DFT results

[optB88-vdW] Cs2AgVS4 (space group Fddd, No. 70): volume = 30.5 Å³/atom; vs expt.: volume = 30.87 Å³/atom (diffraction)
[r2SCAN+D3] A-type praseodymium(III) oxide (space group P-3m1, No. 164): lattice constant a = 3.888 Å, lattice constant c = 6.050 Å; vs expt.: a = 3.858, c = 6.012 Å (hexagonal)